Simulation summary

formula	space group	case	method	remark	result	measured
AuNi2Sn	#225	-	DFT (PBEsol)	-	DOS within ~0.2 eV of E_F 0.525 states/eV per atom; Fermi velocity averaged over the Fermi surface 6.673 10⁵ m/s	-
BaO6SnSrTi	#47	-	LAK	-	orientationally averaged effective hole mass (harmonic average) 1.224 m_0	-
K2TaNbO6	R3m	at 4 GPa	DFT (PBEsol)	-	V/N 12.4 Å³ per atom	-
AsIn5P4	#160	-	GFN1-xTB (tight binding)	-	V/N 26.9 Å³ per atom	-
AsInSTe2	-	two-dimensional (2D) nanosheet	DFT (PBE)	doubtful	work function 4.90 eV	-
AlNi2Sb	#99	-	DFT (PBE)	-	V/N 15.0 Å³ per atom	-
Bi2NbTe3	#164	-	rev-vdW-DF2	doubtful: it relaxed to a cell whose proportions differ from the given one's by over 8%	lowest zone-centre optic mode frequency (negative when imaginary) -150.9 cm^-1	-
lonsdaleite Si	-	+1% uniaxial strain along [1-100], other dimensions held	DFT (PBEsol)	without LO-TO splitting	highest phonon wavenumber at q = 0 (without LO–TO splitting) 499 cm^-1	unstrained Si (4-layer polytype, P63/mmc): highest zone-centre phonon = 516 cm⁻¹ (powder, Raman at room temperature)
O8Sb2SiW	#6	-	DFT (LDA)	-	orientationally averaged effective hole mass (harmonic average) 1.483 m_0	-
cinnabar (HgS)	P3221	-	PET-OMat-S+D3(BJ) (machine-learned potential)	-	V/N 23.7 Å³ per atom	volume = 23.55 Å³/atom (diffraction)
Si8Ti3Zr	#38	+1.6% uniaxial strain along [010]	PET-MAD-S 1.6 (machine-learned potential)	-	V/N 14.9 Å³ per atom	-
N4Sn3	#220	-	DFT (PBE)	doubtful: it includes the strain energy of another functional's geometry	energy relative to the P31c phase 17.76 meV/atom	-
Ga2ScZr	#47	-1% biaxial strain in the (001) plane	DFT (PBEsol)	-	distance from scandium to the furthest atom in its first coordination sphere 3.062 Å; ε_⊥ (normal to the (001) plane) 1.151 %	-
Na2BiSbO6	R3	-1% biaxial strain in the (0001) plane	SCAN	doubtful: the cell isn't fully relaxed	computed band gap 2.22 eV	-
GeSi	#186	-4.5% biaxial strain in the (0001) plane, other dimensions held	GFN1-xTB (tight binding)	without LO-TO splitting	highest phonon wavenumber at q = 0 (without LO–TO splitting) 521 cm^-1	Si0.5Ge0.5 (diamond-type random alloy, Fd-3m): highest zone-centre phonon = 490 cm⁻¹ (film, 300 K, Raman scattering)
orthorhombic NiSiTi	-	-1.5% biaxial strain in the (001) plane	CHGNet 0.3.0 (machine-learned potential)	-	energy relative to the unstrained structure 2.513 meV/atom; average in-plane normal stress (+ tensile, − compressive) -1.897 GPa	-
NaSSeTi	#25	+2% biaxial strain in the (001) plane	DFT (LDA)	-	DOS within ~0.2 eV of E_F 0.782 states/eV per atom; spin polarization near E_F 55.84 %; maximum spin magnetic moment on a single atom 0.708 μ_B; energy relative to the unstrained structure 1.864 meV/atom; average in-plane normal stress (+ tensile, − compressive) 0.758 GPa	-
CPd4	#221	-	DFT (LDA)	doubtful: it includes the strain energy of another functional's geometry	heat of formation 0.30 eV per atom	-
Ba3OSi	#221	-	DFT (PBE)	doubtful	polycrystalline longitudinal sound velocity 3.905 km s⁻¹; transverse sound velocity v_t of the polycrystalline aggregate 2.291 km s⁻¹; θ_D^el 238.5 K	-
Ge2HfSi6Ti3	#3	-0.75% biaxial strain in the (001) plane	MACE-MPA-0 (machine-learned potential)	-	energy relative to the unstrained structure 1.611 meV/atom; average in-plane normal stress (+ tensile, − compressive) -2.302 GPa	-
BiBrNi2	#115	-	PET-OMat-S (machine-learned potential)	-	bulk modulus B 53 GPa	-
ScTaH2	Pmmm	-	DFT (LDA)	doubtful: it includes the strain energy of another functional's geometry	heat of formation -0.42 eV per atom	-
GeO2Sn	#129	-0.8% biaxial strain in the (001) plane	HSE06@PBE	-	computed lowest direct band-gap energy E_dir 2.703 eV	-
CdMn5Se6	#12	-	DFT (PBE)	not the ground state	DOS within ~0.4 eV of E_F 0.528 states/eV per atom; spin polarization near E_F 3.86 %; maximum spin magnetic moment on a single atom 4.065 μ_B	-